When NbB4 (space group C2/m) is calculated with PBEsol, the density of states within about 0.4 eV of the Fermi level is 0.280 states/eV per atom, the shear modulus (Hill average) is 199.3 GPa, the Young's modulus (Hill average) is 474.4 GPa, the Poisson's ratio (Hill average) is 0.190, the longitudinal speed of sound in a polycrystal is 10.16 km/s and the transverse speed of sound in a polycrystal is 6.286 km/s.
We ran r2SCAN+rVV10 on Ga2Ni5Si(100) surface (space group I4/mmm) (5.4 Å slab) and found that its density of states within about 0.2 eV of the Fermi level is 0.775 states/eV per atom.
We ran PBEsol on Al4CoGd2Ge2(101) surface (space group I4/mmm) (8.0 Å slab) and found that its work function is 3.87 eV.
We ran HSE06 on a (100) film of MnNaRb2F6 (~12 Å thick) and found that its calculated band gap is 3.54 eV.
We ran SevenNet-0 (machine-learned potential) on ruthenium(IV) oxide (space group C2/m) and found that its volume is 11.5 Å³ per atom. When RuO2 (P42/mnm) is measured, the volume is 10.46 Å³/atom (diffraction).
We ran r2SCAN on NiPd2Sb6(11-20) surface (space group P-31m) (13.2 Å slab) and found that its mean distance to the nearest neighbour is 2.574 Å, its distance between the film's outermost nuclei is 12.23 Å and its shortest distance between two atoms is 2.441 Å.
We ran MACE-MPA-0+D3(BJ) (machine-learned potential) on a neutral aluminum vacancy (site 5 of 6) in ordered AlP0.875As0.125 (space group Amm2) (pure-element reservoirs, 32-atom supercell) (remark: doubtful: the cell, or its vacuum, may be too small for this result) and found that its defect formation energy is 4.24 eV.
When Ag2ZnGeTe4 (space group I-42m) is calculated with LDA, the density of states within about 0.4 eV of the Fermi level is 0.253 states/eV per atom.
When a neutral barium vacancy (site 2 of 2) in Ru2Ba3LiO9 (space group P-3m1) (supercell of 30 atoms) is calculated with HSE06, the density of states within about 0.4 eV of the Fermi level is 0.402 states/eV per atom.
We ran LDA on a (100) film of Ni8Nb (around 11 Å thick, {110} surface in the parent cubic setting, substitutional Cu on the outermost Ni sites) (remark: doubtful) and found that its work function is 4.82 eV.
We ran r2SCAN-L on Re substituting for Zn in LiNbO3-type ZnSnO3 (space group R3c) (1 in 8) and found that its net spin moment of the cell is 3 μB.
We ran PBEsol on Cu6NbO8 (space group Fm-3m) and found that its density of states within about 0.4 eV of the Fermi level is 0.541 states/eV per atom.
We ran r2SCAN on substitutional tantalum on the gallium site in chalcopyrite silver thiogallate (substituted fraction x = 1/10) and found that its substitution energy is 1.52 eV.
When AuScBa (space group P4/nmm) is calculated with BEEF-vdW (remark: doubtful: it includes the strain energy of another functional's geometry), the energy of formation is -0.47 eV per atom.
We ran PBEsol on the (100) surface of CdHgSSe (space group Pmn21) (10.6 Å film) and found that its ionization potential is 5.67 eV.
We ran r2SCAN+D3(BJ)-ATM+SOC on Ga5Ta4Hf6Ge (space group Amm2) (long dopant–dopant distance) and found that its density of states within about 0.4 eV of the Fermi level is 0.415 states/eV per atom.